In experiments on unstrained Ta2O5 (Amm2), the band gap is 4.0 eV (powder, diffuse reflectance). With HSE, we obtain for Ta2O5 [No. 12] (-2.25% biaxial strain in the (010) plane) a computed direct gap E_g,dir of 4.864 eV and a directionally averaged hole effective mass (harmonic mean) of 1.233 mₑ.

When Cu2CdGeSe4 (I-42m) is measured, the band gap is 1.2 eV (tetragonal stannite, single crystal, 300 K, optical absorption). Calculations on stannite Cu2CdGeSe4 with HSE yield a computed direct gap E_g,dir of 0.873 eV.

Measurements on NiSb2O6 (P42/mnm) at ambient pressure find an ordered moment of 1.6 μB (for Ni, 1.5 K, neutron powder diffraction). With r²SCAN, we obtain for rosiaite-type NiSb2O6 [P-31m] (at 6 GPa) a largest single-site spin moment (m_max) of 1.705 μ_B.

Calculations on NbWCr2 [No. 225] with GGA-PBEsol yield a mean atomic volume of 13.8 Å³/atom.

With r²SCAN, we obtain for Rb2O8IBr [I-4m2] a mean atomic volume of 19.1 Å³/atom.

Calculations on LuSeO3F [No. 2] with GGA-PBEsol yield a median energy of optical transitions of 9.179 eV.

With GGA-PBEsol, we obtain for In3GaAsSb3 [No. 160] (-0.8% biaxial strain in the (10-10) plane) a strain perpendicular to the (10-10) plane of 0.666 %.

Calculations on Cd3STe2 [No. 44] (-3% biaxial strain in the (001) plane, other dimensions held) with r2SCAN+rVV10 yield an energy relative to the unstrained structure of 20.83 meV/atom and an average in-plane stress (tensile positive) of -3.562 GPa.

With DFT-LDA, we obtain for CrPt5P [No. 123] (spins up-up-down) a density of electronic states g(E) within roughly 0.4 eV on either side of the Fermi level of 0.788 states/eV per atom, a spin polarization around the Fermi energy of 21.16 %, a largest single-site spin moment (m_max) of 2.824 μ_B and a magnetic energy difference ΔE vs. the FM-start calculation of 84.63 meV per Cr atom.

As measured, Sr2TiO4 (I4/mmm) has a band gap of 3.52 eV (powder, 295 K, diffuse reflectance). With DFT-LDA, we obtain for Ruddlesden-Popper Sr2TiO4 [I4/mmm] a computed band gap E_g of 1.95 eV.

With SevenNet-l3i5 (machine-learned potential), we obtain for Li2TlNbO4 [No. 121] a min. optical phonon freq. at Γ (imag. as negative) of 78.44 cm⁻¹.

Calculations on RhAsS [No. 31] with revTPSS yield a mean atomic volume of 16.7 Å³/atom.

Calculations on Co2In2Cu [No. 160] with GGA-PBEsol yield a mean atomic volume of 15.0 Å³/atom.

Calculations on Mn15Co [No. 65] with SevenNet-0 (machine-learned potential) (remark: doubtful) yield a B_0 of 254 GPa.

With r2SCAN+rVV10, we obtain for WTi3S7Te [No. 6] a density of electronic states g(E) within roughly 0.4 eV on either side of the Fermi level of 0.490 states/eV per atom.

With HSE, we obtain for MgCePt2P2 [No. 164] an enthalpy of formation of -1.19 eV/atom.